First-principles data

vdW-DF2 predicts that orthorhombic IrPt2NiAl4 (Fmm2) has a DOS within ~0.4 eV of E_F of 0.338 states/eV per atom.
HSE06 predicts that orthorhombic Mn4AlGe (Pmc21) has a DOS within ~0.4 eV of E_F of 0.357 states/eV per atom, a spin polarization ratio near the Fermi energy of -27.41 % and a maximum local spin moment of 4.184 μ_B.
HSE06 predicts that Si on a lattice site (SiCr) (14-fold site) in A15 chromium (1/32 substitution) has a DOS within ~0.4 eV of E_F of 0.441 states/eV per atom.
M11-L gives a neutral H interstitial in SrAlSi2 (P-3m1) (32-atom cell) a DOS within ~0.4 eV of E_F of 0.158 states/eV per atom.
r²SCAN predicts that Hg on a lattice site (HgAl) (site 1 of 4) in trigonal aluminum (P31m) (1/54 substitution) has a DOS within ~0.4 eV of E_F of 0.430 states/eV per atom.
HISS predicts that a neutral In-on-Sn antisite in Y2In5Sn (Pbam) (32-atom cell) has a DOS within ~0.4 eV of E_F of 0.346 states/eV per atom.
LDA gives AlInGaTe3 (C2/m) a DOS within ~0.4 eV of E_F of 0.385 states/eV per atom.
r²SCAN gives monoclinic LaAuGe2 (P21/m) (remark: doubtful) a DOS within ~0.4 eV of E_F of 0.328 states/eV per atom.
AM05 predicts that a Ta dopant on a W site (TaW) in orthorhombic WAl3 (Pmm2) (1/8 substitution) has a DOS within ~0.4 eV of E_F of 0.353 states/eV per atom.
HSE06 predicts that a neutral Pd vacancy in TaRuPtPd (Pmmm) (32-atom cell) has a DOS within ~0.4 eV of E_F of 0.448 states/eV per atom.
rVV10 gives orthorhombic WReS4 (Pmmn) a DOS within ~0.4 eV of E_F of 0.427 states/eV per atom, a modulus of rigidity (Hill average) of 31.47 GPa, a polycrystalline Young's modulus (Hill) of 78.63 GPa and a VRH Poisson's ratio of 0.249.
LDA gives tetragonal diiron boride a DOS within ~0.4 eV of E_F of 0.737 states/eV per atom, a spin polarization ratio near the Fermi energy of -26.06 % and a maximum local spin moment of 2.079 μ_B. When it is measured, the ordered moment is 1.9 μB (tetragonal CuAl2-type, for Fe).
r²SCAN gives triclinic Sn3InGe11C3 (P1) (middle dopant pair) a DOS within ~0.4 eV of E_F of 0.128 states/eV per atom.
BEEF-vdW gives Ti4Co7Ge3Si3 (R3m) a DOS within ~0.4 eV of E_F of 0.765 states/eV per atom.
r²SCAN predicts that cubic TaNiCuZn (F-43m) has a DOS within ~0.4 eV of E_F of 0.425 states/eV per atom.
PBEsol gives an Au dopant on a Mg site (Au_Mg) in tetragonal MgV2O4 (I41/amd) (1/4 substitution) (remark: not the ground state) a DOS within ~0.4 eV of E_F of 0.630 states/eV per atom, a spin polarization ratio near the Fermi energy of 78.35 %, a total spin moment per cell of 14.61 μ_B and a maximum local spin moment of 1.486 μ_B.
r²SCAN predicts that a Hf dopant on a Nb site (HfNb) in tetragonal Nb2Ge (I4/mcm) (1/16 substitution) has a DOS within ~0.4 eV of E_F of 0.659 states/eV per atom.
r2SCAN+rVV10 predicts that a neutral vacancy on the Ca sublattice (VCa) in trigonal SrCaCu2P2 (P-3m1) (supercell of 24 atoms) has a DOS within ~0.4 eV of E_F of 0.208 states/eV per atom.
r2SCAN+D3(BJ)-ATM predicts that Mo2GaC MAX phase (P63/mmc) has a DOS within ~0.4 eV of E_F of 0.547 states/eV per atom.
HISS predicts that neutral interstitial Si (Si_i) in tetragonal SrRh4Si3 (P4/mmm) (supercell of 32 atoms) has a DOS within ~0.4 eV of E_F of 0.259 states/eV per atom.
PBEsol gives a La dopant on a Ca site (LaCa) in infinite-layer CaCuO2 (1/8 substitution) a DOS within ~0.4 eV of E_F of 0.163 states/eV per atom.
r2SCAN+SOC gives a La dopant on an Y site (LaY) in tetragonal YZnIn2 (P4/mmm) (1/8 substitution) a DOS within ~0.4 eV of E_F of 0.354 states/eV per atom.
PBEsol predicts that orthorhombic scandium monogermanide (Cmcm) has a DOS within ~0.4 eV of E_F of 0.509 states/eV per atom.
r2SCAN-L gives a Sb dopant on an As site (SbAs) (8-fold site) in monoclinic tungsten diarsenide (C2/m) (1/24 substitution) a DOS within ~0.4 eV of E_F of 0.409 states/eV per atom.